r²SCAN run on (110) Cu23Sn6 surface (#225) finished: surface energy = 1.11 J/m2
r²SCAN run on Ca12IrV7O32 (#1) finished: net magnetic moment = 0.00 μB/atom
HSE06 run on InAl16Sb15O48 (#146) finished: calculated band gap = 3.51 eV
HSE06 run on Cu2GeSeS2 (Imm2) finished: calculated least direct gap = 0.72 eV, calculated band gap with spin-orbit coupling = 0.72 eV
r²SCAN run on Cu3Ag4 (#166) finished: volume = 15.0 Å³/atom
r²SCAN run on CuHg2AlTe4 (#31) finished: formation energy = -0.31 eV/atom
the study of a defect (r²SCAN+rVV10, along one configuration coordinate) run on CsOsRe2Se4Cl3 (#9), arsenic replacing selenium finished: defect's Huang-Rhys factor = 17.2, room-temperature width of the acceptor's emission band = 0.35 eV
HSE06 run on SrBiO2Cl (Cmcm) finished: calculated least direct gap = 4.60 eV; vs observed: band gap = 3.5 eV (powder)